Computed values

Sn₄N₄Cl₃Br, sheet, fixed Ti₄N₄Cl₃Br cell by hybrid DFT (HSE06) => calculated bandgap energy 2.64 eV
In3GaO6 (space group R3) by TPSS => calculated bandgap energy 1.22 eV
IrCo₂Cu₂Al₁₀ (space group P4mm), +3% biaxial strain in (001), no Poisson relaxation by DFT (PBEsol) => calculated bandgap energy 0.00 eV
quartz-type gallium phosphate by PBE0@PBE => calculated bandgap energy 7.07 eV; vs experiment: band gap 7.1 eV
Cs₂PdI₆ (space group I4/mmm), +1% biaxial strain in (001), no Poisson relaxation by DFT (PBEsol) => calculated bandgap energy 0.27 eV
Mg₂Cd₄S₃Se₃ (space group P3m1) by DFT (PBEsol) => calculated bandgap energy 0.98 eV
ordered In₀.₅Al₀.₅N (space group I4̄2d), +3.6% (001) biaxial strain by GW (G0W0 from PBE) => calculated bandgap energy 2.05 eV; vs experiment: In0.5Al0.5N (alloy, wurtzite, P63mc): optical gap 2.56 eV (film, sputtered on sapphire, degenerate n-type 10^20-10^21 cm-3, Burstein-Moss shifted)
TiMo₂NiSi₄ (space group Pm) by DFT (PBE) => calculated bandgap energy 0.00 eV
YScGa₂O₆ (space group P2₁/c) by GLLB-SC => calculated bandgap energy 4.61 eV
ZrW₂TiSi₄ (space group Pmm2), external pressure of 4 GPa by DFT (r2SCAN) => calculated bandgap energy 0.00 eV
BaPI (space group Cc) by HSE06@PBE => calculated bandgap energy 0.89 eV
KLiSnN₂ (space group P4̄m2), -0.5% (100) biaxial strain by HSE06@PBE => calculated bandgap energy 1.56 eV
tin disulfide (SnS₂) (space group I4̄2d) by WC (remark: doubtful: it relaxed to a cell whose proportions differ from the given one's by over 8%) => calculated bandgap energy 1.53 eV; vs experiment: SnS2 (2H polytype, hexagonal layered, P-3m1): band gap 2.25 eV (single crystal, 300 K, FTIR optical absorption)
AgH4GaO4 (space group P2/m) by PBE+D3(BJ) => calculated bandgap energy 0.96 eV
ordered W₀.₇₅Mo₀.₂₅S₂ (space group P6̄m2) by PBE0@PBE => calculated bandgap energy 1.96 eV; vs experiment: W0.75Mo0.25S2 (alloy, P63/mmc): optical gap 1.9 eV (1 layer, reflectance contrast at room temperature)
CsCl-type cesium iodide, external pressure of 3 GPa by DFT (PBE) => calculated bandgap energy 3.97 eV; vs experiment: CsI (CsCl type, Pm-3m) at ambient pressure: band gap 6.1 eV (mostly low-temperature values)
B3 aluminum phosphide, +0.8% axial strain in the [110] direction by GW (G0W0 from PBE) => calculated bandgap energy 2.27 eV; vs experiment: unstrained AlP (F-43m): band gap 2.45 eV (300 K, indirect)
CsAgF₂ (space group P4/mmm) by DFT (PBE) => calculated bandgap energy 1.53 eV
Pb₂ZrSnO₆ (space group I4mm) by mBJ => calculated bandgap energy 3.39 eV
ordered InP₀.₂₅As₀.₇₅ (space group Pc) by PBE0 => calculated bandgap energy 1.33 eV
InTe, sheet by DFT (PBEsol) => calculated bandgap energy 1.62 eV
TlGaTi2S6 (space group Pmm2), -1.5% uniaxial strain along [100], other dimensions held by DFT (PBEsol) => calculated bandgap energy 0.17 eV
GeSnBr₂I₂ (space group R3m), +2.4% axial strain in the [11̄00] direction by DFT-LDA => calculated bandgap energy 1.64 eV
Ti3Nb3SnSb (space group R3), on the lattice of Zr3Nb3SnSb by DFT (PBEsol) => calculated bandgap energy 0.00 eV
PbSiP2 (space group R3m), +1.6% biaxial strain in the (0001) plane by optB88-vdW => calculated bandgap energy 0.44 eV
ZrO2 (space group Pca21) by PBEsol0 => calculated bandgap energy 6.20 eV; vs experiment: ZrO2 (phase not stated): band gap 5.7 eV (approximate)
FeCoPd (space group P3m1) by DFT (PBEsol) => calculated bandgap energy 0.00 eV
KLiAu2S2 (space group Amm2), +1.6% biaxial strain in the (001) plane by DFT (PBE) => calculated bandgap energy 1.88 eV
HfTaSi (space group Amm2) by DFT (r2SCAN) => calculated bandgap energy 0.00 eV
ordered Cd₀.₂₅Zn₀.₇₅S (space group P3m1) by GW (G0W0 from PBEsol) => calculated bandgap energy 2.61 eV; vs experiment: Cd0.25Zn0.75S (alloy, P63mc): band gap 3.2 eV (film, optical absorption)
alpha-aluminum fluoride, fixed GaF₃ cell by DFT (r2SCAN) => calculated bandgap energy 8.49 eV; vs experiment: unstrained AlF3 (R-3c): band gap 11.0 eV (approximate value)
lithium hafnate (Li₂HfO₃) (space group C2/m) by hybrid DFT (HSE06) => calculated bandgap energy 6.28 eV